First-principles data

According to r²SCAN+D3(BJ), epsilon-InSe (+3.6% uniaxial strain along [11-20]) has a volume of 30 Å³/atom.
At the rMS-RPBEl level, Sc2C [P-3m1] shows a volume of 19 Å³/atom.
At the GGA-PBEsol level, tetragonal Hf₂MoCd intermetallic [P4/mmm, #123] shows a calculated band gap of 0.0 eV.
At the G0W0+BSE level, trigonal hafnium tin platinum sulfide (HfSn₂PtS₈) [P3m1, #156] shows a median energy of the optical transitions of 4.760 eV.
At the PET-OMat-S (machine-learned potential) level, monoclinic Sc₃Ag₃Te₂Se₄ [C2/m, #12] shows a volume of 24 Å³/atom.
At the DFT-LDA level, tetragonal scandium oxide (ScO₂) [I4₁/amd, #141] shows a formation energy of -2.8 eV/atom.
Experimentally, AsO2 (Pnma) at ambient pressure has a volume of 13.63 Å³/atom (diffraction). According to vdW-DF-C09, orthorhombic AsO₂ [Pmna, #53] (at 1.5 GPa) (remark: doubtful: it relaxed to a cell whose proportions differ from the given one's by over 8%) has a volume of 13 Å³/atom.
At the PET-OMAD-S (machine-learned potential) level, monoclinic niobium molybdenum arsenide (Nb₃MoAs₆) [Cm, #8] (at 6 GPa) shows a volume of 17 Å³/atom.
According to r²SCAN, tetragonal Cu₂AgInTiSe₄ [P4̄2m, #111] has a hole mass (harmonic mean over directions) of 1.221 m_e.
At the mBEEF level, hexagonal Li₄Pd₂GaAl intermetallic [P6̄m2, #187] (remark: doubtful: it includes the strain energy of another functional's geometry) shows a formation energy of -0.5 eV/atom.
At the BEEF-vdW level, monoclinic Sr₂RuCuZn₆ intermetallic [C2/m, #12] (+2% biaxial strain in the (001) plane) shows a volume of 22 Å³/atom.
According to HSE, rhombohedral magnesium tin selenide (Mg₄SnSe₅) [R3̄m, #166] (+3.38% shear strain between [0001] and [11-20]) (remark: doubtful) has an electron effective mass of 0.27 m_e.
According to DFT-LDA, trigonal Cd₂SSe [P3m1, #156] has a calculated smallest direct gap of 0.550 eV.
According to GGA-PBEsol, orthorhombic Ni₄SiGe [Pmn2₁, #31] has a volume of 11 Å³/atom.
At the GGA-PBEsol level, trigonal molybdenum tantalum vanadium carbide (Mo₂TaV₃C₄) [P3̄m1, #164] (remark: without LO-TO splitting) shows a highest zone-center phonon of 691 cm-1.
At the GGA-PBEsol level, monoclinic vanadium tantalum silicide (V₂Ta₃Si₄) [P2₁/c, #14] shows a formation energy of -0.6 eV/atom.